Ba2TiPtO6 (space group Fm-3m), lattice parameters set to Ba2ZrPtO6 values; r²SCAN-L; calculated E_gap 0.8 eV
IrCu2Zn (space group I4/mmm), lattice parameters set to IrRh2Zn values; r²SCAN; bulk resistivity at room temperature 15 μΩ-cm
LiCaN (space group P42/mmc); PET-MAD-S 1.6 (machine-learned potential); elastic stiffness constant C44 35.41 GPa; polycrystalline Poisson's ratio ν (Hill average) 0.246; polycrystalline longitudinal elastic wave velocity vl 7.456 km/s; transverse acoustic velocity vT in polycrystalline form 4.328 km/s; elastic Debye temperature θD 575.6 K
CuIn3P2Te2 (space group P-4m2); PET-MAD-S 1.6 (machine-learned potential); min. optical phonon freq. at Γ (imag. as negative) 47.76 1/cm; isotropic average of the lattice thermal conductivity tensor at room temperature 10.94 W/(m K); κL perpendicular to c at room temperature 12.24 W/(m K); c-axis κ_lat at room temperature 8.352 W/(m K); average lattice thermal conductivity of the isotopically pure crystal at room temperature 11.14 W/(m K)
TiNb (space group Imma); PET-OMat-S (machine-learned potential); formation energy per atom 0.0 eV per atom
Cs2LiInF6 (space group P-3m1); DD-r²SCANH; calculated E_gap 11.2 eV
Ca3Sb2S4Te2 (space group R-3m), -0.75% biaxial strain in the (0001) plane; TPSS; calculated E_gap 1.2 eV
TiAuCl6 (space group P-1); r²SCAN+D3(BJ); mean atomic volume 24 Å³ per atom
IBr3 (space group P-1); PET-OMAD-S+D3(BJ) (machine-learned potential) (remark: without LO-TO splitting); top zone-centre optical mode 222 1/cm
Nb2IrZn (space group P4/mmm); SevenNet-0 (machine-learned potential) (remark: doubtful: it relaxed to a cell whose proportions differ from the given one's by over 8%); VRH shear modulus G 22.91 GPa; VRH Young's modulus 65.53 GPa; elastic stiffness constant C11 174.0 GPa; elastic stiffness constant C12 149.4 GPa; elastic stiffness constant C13 148.8 GPa; elastic stiffness constant C33 171.4 GPa
BaTeI (space group Immm); GGA-PBEsol (remark: doubtful); static dielectric constant ε0 8
Ba4MgTe5 (space group R-3m); GGA-PBEsol; mean atomic volume 38 Å³ per atom
Ta2AlC MAX phase; GGA-PBEsol; D(E) averaged from about 0.2 eV below to about 0.2 eV above EF 0.343 states/eV per atom
orthorhombic PdSi, (100) biaxial strain, ε = -2.4%; r²SCAN; D(E) averaged from about 0.2 eV below to about 0.2 eV above EF 0.260 states/eV per atom; ⟨σ∥⟩ (tension positive) -5.759 GPa
CaPd2AsP3 (space group Imm2), (001) biaxial strain, ε = -1.2%; PET-OMat-S (machine-learned potential); strain energy 2.824 meV atom⁻¹; ⟨σ∥⟩ (tension positive) -1.891 GPa
TiV3O6 (space group R3); GGA-PBEsol; D(E) averaged from about 0.4 eV below to about 0.4 eV above EF 0.585 states/eV per atom; electron spin polarization in an energy window around EF 35.90 %; maximum atom-resolved spin moment 1.167 μB
ZrNbMoRu (space group F-43m); GGA-PBEsol; elastic Debye temperature θD 396.8 K
pyrite-type SiN2, +2% [111] uniaxial strain, lateral dimensions fixed; r²SCAN; strain energy 7.934 meV atom⁻¹; applied uniaxial stress (σ > 0 for tension) 17.18 GPa
Au4Ag3 (space group I4/mmm); EAM (force field) (remark: without LO-TO splitting); top zone-centre optical mode 152 1/cm
Ca2Ag2SeTeF2 (space group P4mm); PBE0; calculated E_gap 2.4 eV
InBi (space group F-43m); r²SCAN; mean atomic volume 39 Å³ per atom [observed: InBi (P4/nmm): volume = 29.88 Å³/atom (diffraction)]
SrH2Se2 (space group C2/m); r²SCAN+D3(BJ); theoretical density 3.364 g/cm^3; average nearest-neighbor distance ⟨dNN⟩ 1.793 Å; mean nearest-neighbor distance dNN(Se) 1.461 Å
InGa3P3As (space group R3m); PET-OMat-S (machine-learned potential); mean atomic volume 23 Å³ per atom
ScTiMn4 (space group F-43m), (111) biaxial strain, ε = -2%; mBEEF (remark: doubtful); magnetic moment 0.5 μ_B/atom